Calculated properties

rev-vdW-DF2 gives YAg2Ga2 (I4/mmm) a density of states within about 0.2 eV of the Fermi energy of 0.553 states/eV per atom. r2SCAN+rVV10 predicts that ordered Ni2Ge0.5Si0.5 (P4mm, tetragonal) has a density of states within about 0.2 eV of the Fermi energy of 0.233 states/eV per atom. vdW-DF3-opt1 predicts that Ba2CaGaO (P4/mmm, tetragonal) has a density of states within about 0.4 eV of the Fermi energy of 0.515 states/eV per atom. PET-OMAD-S (machine-learned potential) predicts that ordered Hf0.75Ti0.25O2 (I-42m, tetragonal) has a lowest zone-center optical phonon frequency (negative if imaginary) of 77.21 cm^-1. HISS gives C2NNbZr2 (I4/mmm, tetragonal) a mean atomic volume of 11.9 Å3/atom. PBEsol+D3(BJ) predicts that zincblende MgS has a mean atomic volume of 21.9 Å3/atom. Experiment gives MgS (Fm-3m) a volume of 17.61 Å³/atom (diffraction). HSE06 gives Ca2Pd3Zn (R-3m) a lowest zone-center optical phonon frequency (negative if imaginary) of 73.80 cm^-1. r2SCAN+D4 gives ordered In0.2Al0.8P (R3m, rhombohedral) a theoretical direct gap Eg,dir of 2.480 eV. PBEsol predicts that NiPt2Zn (P4/mmm, tetragonal) has a net spin moment of 0.09 μB per atom. BLYP gives Cu3Fe2 (I4/mmm, tetragonal) a net spin moment of 1.07 μB per atom. r2SCAN gives NbRh (P4/mmm, tetragonal) (shear strain of +1.2% between the [100] and [001] directions) a density of states within about 0.2 eV of the Fermi energy of 0.787 states/eV per atom, an average vF of 6.294 10⁵ m/s, an energy relative to the unstrained structure of 0.746 meV atom⁻¹ and a τ of 1.270 GPa. r2SCAN gives CSi2Ti6 (P-62m, hexagonal) an ab-plane electron-phonon resistivity at room temperature of 57.27 μΩ-cm, a c-axis resistivity due to electron-phonon scattering at room temperature of 8.439 μΩ-cm, an electron-phonon coupling strength λ of 0.160 and an electronic mean free path at room temperature of 10.53 nm. TPSS predicts that As2In4NP (I-4, tetragonal) has a theoretical band gap Eg of 0.00 eV. r2SCAN predicts that LaTiBN (P4/nmm) has a density of states within about 0.2 eV of the Fermi energy of 0.484 states/eV per atom, a spin polarisation of the electronic states near the Fermi level of -22.88 % and a largest atomic spin magnetic moment of 1.044 Bohr magnetons. PBEsol gives Cd4Mg2Se5Te (Cm, monoclinic) a formation energy from the elements of -0.72 eV/atom. SG4 predicts that ordered NaBr0.75I0.25 (Pm-3m, cubic) has a Poisson's ratio from the Hill-averaged bulk and shear moduli of 0.258, a polycrystalline longitudinal elastic wave velocity vl of 3.095 km s⁻¹, a transverse wave speed cT in a polycrystalline solid of 1.768 km s⁻¹ and a Debye temperature derived from elastic moduli of 192.0 K. HSE06 gives Br2Cd (Fm-3m, cubic) a theoretical direct gap Eg,dir of 2.374 eV. As measured, Br2Cd (R-3m) has a band gap of 4.5 eV. PBEsol gives Au3Zn (P-6m2, hexagonal) a mean atomic volume of 16.3 Å3/atom. Experimentally, Au3Zn (Cmce) has a volume of 16.26 Å³/atom (diffraction). PET-MAD-S 1.6 (machine-learned potential) predicts that In4Ga2P3Bi3 (Pmm2) has a formation energy from the elements of -0.16 eV/atom. PET-OMAD-S (machine-learned potential) gives As2SSc3 (P-3m1, trigonal) ((0001) plane strained biaxially by +3.6%) (remark: without LO-TO splitting) an ω_max(Γ) of 290 cm^-1. r2SCAN gives thortveitite-type In2O7Si2 (uniaxial strain ε = -0.8% along [010]) an εs of 8.7. PBEsol predicts that NbPd (P4/mmm) has a mean atomic volume of 15.7 Å3/atom. PET-OMat-S (machine-learned potential) predicts that Cd5CoLa (P4/mmm, tetragonal) has a polycrystalline shear modulus in the Voigt-Reuss-Hill approximation of 19.61 GPa, a Young's modulus (Voigt–Reuss–Hill average) of 52.22 GPa, an elastic constant C11 of 75.23 GPa, an elastic constant C12 of 34.34 GPa, an elastic constant C13 of 43.66 GPa and an elastic constant C33 of 72.17 GPa. SevenNet-0 (machine-learned potential) predicts that MgSn5 (P-62m, hexagonal) has a lowest zone-center optical phonon frequency (negative if imaginary) of 17.88 cm^-1.